Simulation summary

Calculations on the (010) facet of FeNiB2 in Pmc2_1, No. 26 (thickness t = 3.9 Å) with DFT-PBEsol yield a specific surface energy of 2.93 J/m².
With DFT-r2SCAN, we obtain for SnSb2S2Te2 in R-3m, No. 166 a lattice parameter along the a axis of 4.161 angstrom and a unit-cell edge length c of 38.03 angstrom.
Calculations on the (100) facet of Sn2SiGe3 in Imm2, No. 44 (8.3 Å film with H-terminated surfaces) with DFT-PBEsol yield a conduction band minimum below the vacuum level of 3.96 eV.
With SevenNet-l3i5 (machine-learned potential), we obtain for Pb at the In position in Y3In2N5 in R-3m, No. 166 (sublattice concentration 1/6) a substitution energy of 1.79 eV.
With DFT (LDA), we obtain for Cl at the O position (site 1 of 4) in ordered Mg0.25Zn0.75O in P3m1, No. 156 (sublattice concentration 1/16) (remark: doubtful: it includes the strain energy of another functional's geometry) a substitution energy of 2.53 eV.
Calculations on a neutral vacancy on the Sb sublattice in a sheet of BSb (simulation box of 32 atoms) with DFT-PBEsol yield a geometric thickness (center to center of the outermost atoms) of 1.285 angstrom, an average outward displacement of the defect's nearest neighbors of -1.146 angstrom and a largest displacement of a host atom of 2.854 angstrom.
Experimentally, TiO2 (anatase, I41/amd) has an ionisation energy of 7.3 eV (valence band maximum relative to vacuum). Calculations on the (010) facet of brookite (TiO2) (thickness t = 13.9 Å) with DFT-HSE06 yield an ionization energy of 8.90 eV.
With DFT (LDA), we obtain for the (001) facet of TiGe2O6 in C2, No. 5 (thickness t = 17.3 Å) a conduction band minimum below the vacuum level of 4.79 eV.
Calculations on a neutral vacancy on the vanadium sublattice in HfVH4 in R-3m, No. 166 (24-site supercell, all Δμ = 0 relative to the elemental phases) with DFT (LDA) (remark: doubtful: it includes the strain energy of another functional's geometry) yield a ΔE_f of 1.41 eV.
With PET-OMAD-S (machine-learned potential), we obtain for the (11-20) facet of CaZrBi2 in R-3m, No. 166 (thickness t = 6.5 Å) a specific surface energy of 0.80 J/m².
With DFT-PBEsol, we obtain for a neutral vacancy on the Li sublattice (site 2 of 3) in Li5SbO5 in C2/m, No. 12 (simulation box of 33 atoms) a total magnetization of the cell of 1 μB and a highest spin magnetic moment among all atomic sites of 0.123 μB.
Calculations on Sr at the La position in LaRu2P2 in I4/mmm, No. 139 (sublattice concentration 1/5) with PET-OMAD-S (machine-learned potential) yield a substitution energy of 0.57 eV.
Calculations on the (10-10) surface of CuAl3 in P-3m1 (4.8 Å film) with DFT-PBE yield a vacuum work function of 4.23 eV.
Calculations on a two-dimensional structure of VSnSe4 in P2/m, No. 10 (layer count 1) with DFT (LDA) yield a vacuum work function of 5.60 eV.
With vdW-DF, we obtain for a two-dimensional structure of Hf2TiS3Se3 in Cm, No. 8 (2-layer-thick film) (remark: doubtful) a conduction band minimum below the vacuum level of 5.56 eV.
Calculations on the (010) facet of ordered Sn0.5Si0.5O2 in Pc, No. 7 (thickness t = 16.0 Å) with DFT-r2SCAN (remark: doubtful: it includes the strain energy of another functional's geometry) yield a specific surface energy of 0.82 J/m².
Experimentally, Ca2PbO4 (Pbam) has an optical gap of 2.94 eV (from a Tauc plot, at an unstated temperature, by diffuse reflectance, on a powder). Calculations on Ca2PbO4 in Pbam, No. 55 with DFT-HSE06 yield a calculated width of the largest electronic gap close to E_F of 2.729 eV and a calculated HOMO-LUMO gap of 2.729 eV.
Calculations on GaBNP in P3m1, No. 156 with MACE-MPA-0 (machine-learned potential) yield a max. Γ phonon freq. (computed cell) of 593.7 cm-1.
Calculations on the (100) surface of WRuO4 in Cmmm (10.1 Å film) with DFT-PBEsol yield an average nearest-neighbor distance ⟨d_NN⟩ of 1.921 angstrom, a slab thickness d between the centres of the outermost atoms of 9.762 angstrom and a shortest nearest-neighbor distance of 1.801 angstrom.
Experimentally, CuRhO2 (R-3m) has a = 3.082, c = 17.094 Å (powder X-ray diffraction at room temperature). With DFT-PBEsol, we obtain for delafossite CuRhO2 in R-3m a lattice parameter along the a axis of 3.072 angstrom, a unit-cell edge length c of 16.95 angstrom, a calculated density of 7.135 g/cc, an average nearest-neighbor distance ⟨d_NN⟩ of 1.877 angstrom and a shortest nearest-neighbor distance of 1.824 angstrom.
With DFT-PBEsol, we obtain for the (010) facet of FeB-type HfSi (thickness t = 3.8 Å) a mean density of states in a window of roughly ±0.2 eV centred on E_F of 0.625 states/eV per atom.
With optB88-vdW, we obtain for Pb at the Zr position (site 3 of 3) in Zr2TiN3 in P2/m, No. 10 (sublattice concentration 1/8) a mean density of states in a window of roughly ±0.4 eV centred on E_F of 0.374 states/eV per atom.
With DFT (LDA), we obtain for LiBiHf2O6 in R3, No. 146 a m_e* of 0.61 m0.
Calculations on a two-dimensional structure of Sb2Te3 in Pnma, No. 62 (2-layer-thick film) with HSE06@PBE yield a conduction band minimum below the vacuum level of 3.91 eV.